{"formula": "B2 NiAl", "case": "-0.75% biaxial strain in the (111) plane", "xc": "rSCAN", "average DOS within approximately ±0.2 eV of the Fermi level [states/eV per atom]": 0.391, "average Fermi velocity [10⁵ m/s]": 7.343, "E_strain [meV per atom]": 1.996, "average in-plane normal stress (+ tensile, − compressive) [GPa]": -3.344}
{"formula": "ZrTe2", "case": "sheet, on the lattice of TiTe2", "xc": "WC", "average DOS within approximately ±0.2 eV of the Fermi level [states/eV per atom]": 0.486}
{"formula": "trigonal AuCuIn2", "sg": "P-3m1", "xc": "DFT-PBE", "average DOS within approximately ±0.2 eV of the Fermi level [states/eV per atom]": 0.458, "average Fermi velocity [10⁵ m/s]": 9.592}
{"formula": "cubic ThB6", "sg": "Pm-3m", "case": "-0.8% biaxial strain in the (001) plane", "xc": "optB86b-vdW", "average DOS within approximately ±0.2 eV of the Fermi level [states/eV per atom]": 0.226}
{"formula": "Ru2CuAl6", "sg": "C2/m", "case": "+1.5% shear strain between [010] and [100]", "xc": "DFT-PBEsol", "average DOS within approximately ±0.2 eV of the Fermi level [states/eV per atom]": 0.212, "E_strain [meV per atom]": 1.282}
{"formula": "tetragonal NbO2", "sg": "I4_1/amd", "case": "-1% biaxial strain in the (001) plane", "xc": "DFT-r2SCAN", "average DOS within approximately ±0.2 eV of the Fermi level [states/eV per atom]": 0.224, "E_strain [meV per atom]": 5.523, "average in-plane normal stress (+ tensile, − compressive) [GPa]": -7.766}
{"formula": "HfNbO4", "sg": "P-4m2", "case": "-0.75% uniaxial strain along [100]", "xc": "BLYP", "average DOS within approximately ±0.2 eV of the Fermi level [states/eV per atom]": 0.687, "E_strain [meV per atom]": 0.455, "uniaxial stress (+ tensile, − compressive) [GPa]": -1.682}
{"formula": "GaSbSeTe2", "case": "sheet", "xc": "DFT-r2SCAN", "average DOS within approximately ±0.2 eV of the Fermi level [states/eV per atom]": 0.316}
{"formula": "bcc Fe", "sg": "Im-3m", "xc": "DFT-r2SCAN", "average DOS within approximately ±0.2 eV of the Fermi level [states/eV per atom]": 0.733, "average Fermi velocity [10⁵ m/s]": 4.538, "spin polarisation of the electronic states near the Fermi level [%]": -66.04, "largest single-site spin moment (m_max) [Bohr magnetons]": 2.784, "measured": "ordered moment 2.2 μB (bcc, for Fe, 0 K, neutron diffraction)"}
{"formula": "MgIn", "sg": "Pm-3m", "xc": "WC", "average DOS within approximately ±0.2 eV of the Fermi level [states/eV per atom]": 0.406, "average Fermi velocity [10⁵ m/s]": 14.40}
{"formula": "OsCoSb4", "sg": "P2/m", "case": "+2% biaxial strain in the (001) plane", "xc": "DFT-PBE", "remark": "doubtful", "average DOS within approximately ±0.2 eV of the Fermi level [states/eV per atom]": 0.208}
{"formula": "hexagonal WAsBr", "sg": "P-6m2", "xc": "DFT-PBE", "average DOS within approximately ±0.2 eV of the Fermi level [states/eV per atom]": 0.749}
{"formula": "tetragonal Mn2Co2N", "sg": "P4/mmm", "case": "+2% biaxial strain in the (110) plane", "xc": "AM05", "average DOS within approximately ±0.2 eV of the Fermi level [states/eV per atom]": 1.194, "spin polarisation of the electronic states near the Fermi level [%]": -22.24, "largest single-site spin moment (m_max) [Bohr magnetons]": 2.047}
{"formula": "monoclinic NiPt", "sg": "P2", "xc": "DFT (LDA)", "average DOS within approximately ±0.2 eV of the Fermi level [states/eV per atom]": 1.664, "spin polarisation of the electronic states near the Fermi level [%]": -56.29, "largest single-site spin moment (m_max) [Bohr magnetons]": 0.822, "measured": "Ni0.5Pt0.5 (alloy, Fm-3m): ordered moment 0.28 μB (for Ni, magnetic diffuse neutron scattering)"}
{"formula": "tetragonal GeGa2Te4", "sg": "I-4m2", "xc": "DFT-PBE", "average DOS within approximately ±0.2 eV of the Fermi level [states/eV per atom]": 0.569}
{"formula": "rhombohedral TaVCN", "sg": "R3m", "xc": "LAK", "average DOS within approximately ±0.2 eV of the Fermi level [states/eV per atom]": 0.429, "average Fermi velocity [10⁵ m/s]": 4.589}